Simulation summary

Within DFT (PBEsol), an arsenic-on-selenium substitution in spinel CuRh₂Se₄ (12.5% As doping) is found to have a density of electronic states g(E) within roughly 0.4 eV on either side of the Fermi level of 0.349 states/eV per atom.
A sheet of orthorhombic Sb2Se3 [Pnma] (1 layer) was studied in PBE0@PBE, where its E_vac − E_VBM equals 5.84 eV. When Sb2Se3 (orthorhombic, Pbnm setting, Pnma) is measured, the ionisation energy is 5.13 eV ((100) face, XPS valence band edge and secondary electron cut-off).
Within revTPSS, a nanosheet of ordered SnS₀.₅Se₀.₅ [Pmc2₁] (3-layer stack) (remark: doubtful) is found to have an EA of 3.42 eV.
The (112̄0) facet of niobium subcarbide [P3̄m1] (4.7-Å-thick slab) was studied in DFT (PBE), where its density of electronic states g(E) within roughly 0.2 eV on either side of the Fermi level equals 0.871 states/eV per atom.
Within rev-vdW-DF2, a neutral chlorine-on-nitrogen antisite defect in rhenium nitride tetrachloride [I4] (24-atom supercell, elemental reference states) is found to have a ΔEf of -0.83 eV.
The (100) facet of Y₂Si₃N₄O₃ melilite (3.8-Å-thick slab) was studied in DFT (PBE), where its EA equals 2.40 eV.
The neutral yttrium self-interstitial in ordered YGa₀.₅In₀.₅N₂ [R3̄m] (32-site supercell) was studied in r2SCAN meta-GGA, where its max. displacement of host atoms equals 4.651 angstrom.
Within DFT (PBEsol), the (110) facet of ordered Sc₀.₅In₀.₅N [P4/mmm] (4.5-Å-thick slab) is found to have an average distance from each atom to its closest neighbor of 2.180 angstrom, a slab thickness between the outermost nuclei of 2.380 angstrom and a smallest interatomic separation of 2.085 angstrom.
Within r2SCAN meta-GGA, Zr substituting for Y in tetragonal YOCl [P4/nmm] (1 in 8) is found to have an a-axis lattice constant of 3.853 angstrom, a c of 6.872 angstrom, an average distance from the dopant site to its 4 nearest neighbors of 2.119 angstrom and a ΔV_atom/V_atom of 0.624 %.
The (101̄0) facet of wurtzite mercuric telluride [P6₃mc] (16.0-Å-thick slab) was studied in revPBE, where its EA equals 4.46 eV. In experiments on HgTe (F-43m), the electron affinity is 5.5 eV.
The (11-20) surface of PbSnSeTe [R3m] (6.6 Å film) was studied in HSE06@PBE, where its EA equals 3.84 eV.
Within RPBE, ScInGaN₃ [P3m1] (remark: doubtful: it includes the strain energy of another functional's geometry) is found to have a ΔHf of -0.30 eV per atom.